1. AlBN2 (space group Pmc21, No. 26): HSE06 calculated E_g 5.51 eV
2. BaAg2Br8 (barium silver bromide) (space group I422, No. 97): N12-SX calculated E_g 0.00 eV
3. NiAs-type MgO (space group P63/mmc, No. 194): HSE06 calculated E_g 6.25 eV; vs experiment: MgO (rock salt, Fm-3m): band gap = 7.7 eV
4. Ti2MoPd3Ge3 (titanium molybdenum palladium germanide) (space group Amm2, No. 38): HSE03 calculated E_g 0.00 eV
5. RbVOBrCl3 (space group P1, No. 1): PBEsol calculated E_g 0.92 eV
6. intermetallic Nb3Au2 (space group I4/mmm, No. 139): optB88-vdW calculated E_g 0.00 eV
7. HfNbWC2 (hafnium niobium tungsten carbide) (space group R3m, No. 160): HSEsol calculated E_g 0.00 eV
8. SnSi2 (space group Imma), -2.25% biaxial strain in the (001) plane, other dimensions held: HSE06 calculated E_g 0.00 eV
9. CaZnOS (space group P63mc, No. 186), uniaxial strain ε = -0.75% along [11-20]: LDA calculated E_g 3.02 eV; vs experiment: unstrained CaZnOS (P63mc): band gap = 3.7 eV (experimental value quoted from Sambrook et al. 2007)
10. LaYO3 (lanthanum yttrium oxide) (space group P-3m1, No. 164), uniaxial strain ε = +1% along [0001]: DD-r2SCANH calculated E_g 6.30 eV
11. Cd2ZnSe3 (cadmium zinc selenide) (space group Cm, No. 8): PBEsol calculated E_g 0.55 eV; vs experiment: Cd2ZnSe3 (alloy, P63mc): band gap = 1.99 eV (295 K, photoluminescence)
12. intermetallic Ta3Pb (space group Cmmm, No. 65): PBEsol calculated E_g 0.00 eV; vs experiment: Ta3Pb (Pm-3n): band gap = 0 eV (a metal, no gap)
13. CsLi2F3 (cesium lithium fluoride) (space group Immm, No. 71): GW (G0W0 from r2SCAN) calculated E_g 11.10 eV
14. LiNb3O8 (lithium niobium oxide) (space group Cm, No. 8): HSE06 calculated E_g 3.83 eV; vs experiment: LiNb3O8 (P21/c): band gap = 3.89 eV (powder, optical absorption edge)
15. spinel Ni2GeO4, (001) plane strained biaxially by -2%: PBEsol+DMFT calculated E_g 4.08 eV
16. ordered Sc0.5Al0.5N (space group R-3m, No. 166), [1-100]–[11-20] shear strain: +4.5%: LMBJ calculated E_g 1.66 eV
17. cubic Li3Sb: HSE06 calculated E_g 1.20 eV; vs experiment: band gap = 1.25 eV (β)
18. PdAuIn (space group Imma): LDA (VWN) calculated E_g 0.00 eV
19. Ag2ZnGeTe4 (space group I-4, No. 82): HISS+SOC calculated E_g 1.07 eV
20. Bi4S4ICl3 (space group P3m1): HSEsol calculated E_g 2.22 eV
21. ScCd3AlO6 (scandium cadmium aluminum oxide) (space group R3m, No. 160), pressurized to 16 GPa: GW (G0W0 from PBEsol) calculated E_g 1.85 eV
22. InBP2 (space group R3m, No. 160), uniaxial strain ε = +2.4% along [1-100]: HSE06 calculated E_g 0.56 eV
23. ordered GeS0.2Se0.6Te0.2 (space group R3m, No. 160), (0001) plane strained biaxially by +1%: LDA calculated E_g 0.36 eV
24. Ba2FeAgO6 (space group Fm-3m): PBEsol+SOC (remark: not the ground state) calculated E_g 0.00 eV